[rev-vdW-DF2] tetragonal ZnSnO2 (P4/nmm): direction-averaged hole mass mh (harmonic mean) = 0.682 m0
[vdW-DF] hexagonal HfMoSe4 (P-6m2), 6 GPa: volume = 22.2 Å3/atom
[HSE] TlGaSSe, 2D sheet: calculated band-gap energy = 2.28 eV
[r²SCAN] tetragonal NbP (I41md): arithmetic mean of the Voigt and Reuss shear moduli = 114.2 GPa, Hill Young's modulus EH = 286.5 GPa, stiffness matrix element C11 = 339.1 GPa, stiffness matrix element C12 = 147.9 GPa, stiffness matrix element C13 = 125.7 GPa, stiffness matrix element C33 = 280.9 GPa; vs measured: C11 = 350 GPa (tetragonal non-centrosymmetric, single crystal, 77 K, ultrasound pulse-echo), C33 = 280 GPa (tetragonal, 1.8 K, ultrasound pulse-echo with density)
[PET-OMat-S (machine-learned potential)] gamma-P3N5 (Imm2), biaxially strained by -2.4% in the (001) plane: elastic strain energy = 18.91 meV atom⁻¹, mean in-plane stress σ∥ (positive = tensile) = -13.62 GPa
[HSE06@PBE] zinc-blende GaN, biaxially strained by +2.4% in the (001) plane: calculated smallest valence-to-conduction band gap at the same k-point = 2.712 eV; vs measured: unstrained GaN (zincblende, F-43m): band gap = 3.3 eV (0 K)
[revPBE+D3(BJ)] fluorite MgF2 (Fm-3m): calculated smallest valence-to-conduction band gap at the same k-point = 6.940 eV; vs measured: MgF2 (P42/mnm): optical gap = 11.8 eV (single crystal, approximate one-photon absorption edge)
[MEAM (force field)] orthorhombic Mn2FeCo (Pmmm) (remark: doubtful: it relaxed to a cell whose proportions differ from the given one's by over 8%): volume = 11.8 Å3/atom
[PBE+D3(BJ)] hexagonal PbHgSeTe (P63mc), biaxially strained by +1.6% in the (0001) plane: strain along the (0001) plane normal = -1.234 %
[GGA-PBE] Ni2InGe (Fm-3m): N(E) within ~0.2 eV of EF = 0.393 states/eV per atom, average vF = 6.113 10⁵ m/s
[GGA-PBEsol] LiAlH4 (I41/a), -1% uniaxial strain along [001]: mean transverse strain ε_trans = 0.130 %
[GGA-PBE] trigonal Te, biaxially strained by +0.75% in the (10-10) plane: minimum optical phonon frequency ω_min at the Γ point (imaginary modes negative) = 79.93 cm^-1
[HSE06@PBE] cubic Sr2ZrSnO6 (Fm-3m): calculated band-gap energy = 5.96 eV
[GGA-PBEsol] monoclinic ordered Cd0.25Zn0.75O (Pm): lattice parameter a = 5.370 Å, unit cell dimension b = 3.300 Å, lattice parameter c = 5.803 Å, volumetric mass density = 6.017 g/cm3, mean NN distance = 1.991 Å, conventional unit-cell parameter β = 90.46 °
[WC] rhombohedral Hg6ZnSeTe6 (R3m), biaxially strained by +1% in the (0001) plane: calculated band-gap energy = 0.00 eV
[SCAN] trigonal LaScO3 (P3m1), lattice parameters set to LaLuO3 values: electron effective mass m* = 1.70 m0